First-principles data

formula; space group; system; observed; method; remark; result
Y2Te3; Fddd; gap: HSE06, wavelength: 589, thickness: 500; -; r2SCAN with spin-orbit coupling, by independent particles and with the shift to HSE06's gap; rough; absorption coefficient at 589 nm with spin-orbit coupling 5.25 per μm
tetragonal niobium oxyphosphate; -; -; -; an optimally tuned hybrid (PBE-based, with a spin-orbit correction); -; calculated excess of the least direct gap over the band gap, by the optimally tuned hybrid 0.24 eV
SrTiN₂; P4/nmm; -; band gap = 1.63 eV (polycrystal, optical absorption edge); HSE; -; calculated band gap 1.99 eV
MnRhAs; P6̄2m; -; -; r²SCAN; -; magnetic moment 0.00 μB/atom
Ag5Cr2F12; C2/m; -; -; r²SCAN; -; "largest atomic moment 2.36 μB; magnetisation 0.00 T; lead of parallel spins over the best other order -5 meV per magnetic atom"
lithium iodide; P6₃/mmc; -; -; DD-r2SCANH with spin-orbit coupling; -; excess of the least direct gap over the band gap by DD-r2SCANH 0.04 eV
ScSe₃; Cmcm; -; -; rev-vdW-DF2; -; magnetic moment 0.00 μB/atom
Zn₃Sn₂O₇; Cmc2₁; -; -; derived from AMSET without the carriers' screening of phonons (r2SCAN's bands fitted to HSE06's, with spin-orbit coupling), and from the phonons' Boltzmann equation (r2SCAN); -; peak figure of merit with holes at 900 K for the lattice scaled from 300 K 0.0435
Cu₂CdSiS₄; Pmn2₁; temperature: 300, bands: hse06, carriers: holes, doping: 19; -; AMSET without the carriers' screening of phonons (r2SCAN's bands fitted to HSE06's, with spin-orbit coupling); -; Seebeck coefficient with 10¹⁹ holes per cm³ at 300 K by AMSET 310 μV/K
TaW3; Fm-3m; -; -; r²SCAN; -; "shear modulus 125 GPa; Young's modulus 329 GPa"
LuSbS3; P21/m; (001) surface; -; r2SCAN+D4; -; surface energy 0.11 J/m2
Ti₂Cu; I4/mmm; -; -; phonons alone in r2SCAN, at 300 K; -; "mean free path of electrons at 300 K in r2SCAN, with any correction for spin-orbit coupling 7.2 nm; phonon-limited resistivity at 300 K in r2SCAN, with any correction for spin-orbit coupling 26.83 μΩ cm"